{"formula": "rhombohedral Hg₂MgTe₅Zn₂", "sg": "R3m", "xc": "r²SCAN", "average volume per atom [Å^3/atom]": 32.3}
{"formula": "hexagonal AuBaIn", "sg": "P-6m2", "xc": "GGA-PBEsol", "average volume per atom [Å^3/atom]": 29.8}
{"formula": "rhombohedral I₄MgV", "sg": "R-3m", "xc": "HSE06+D3(BJ)", "average volume per atom [Å^3/atom]": 31.3}
{"formula": "trigonal AgF₆KZr", "sg": "P312", "xc": "SevenNet-0+D3(BJ) (machine-learned potential)", "average volume per atom [Å^3/atom]": 18.2}
{"formula": "tetragonal Cl₅Cs₄Tl", "sg": "I4", "xc": "r2SCAN+SOC", "average volume per atom [Å^3/atom]": 41.0}
{"formula": "monoclinic calcium tungsten oxide", "sg": "P2/c", "experimental value": "CaWO4 (I41/a): volume = 13.02 Å³/atom (298 K, diffraction)", "xc": "PET-MAD-S 1.6 (machine-learned potential)", "average volume per atom [Å^3/atom]": 12.6}
{"formula": "orthorhombic Cd₃HgO₄", "sg": "Pmmm", "case": "[010] axis strained uniaxially by +3%", "xc": "PET-OMat-S (machine-learned potential)", "average volume per atom [Å^3/atom]": 14.1}
{"formula": "tetragonal Ag₂CuMo₂", "sg": "I4mm", "case": "under an applied pressure of 12 GPa", "xc": "GGA-PBEsol", "average volume per atom [Å^3/atom]": 14.1}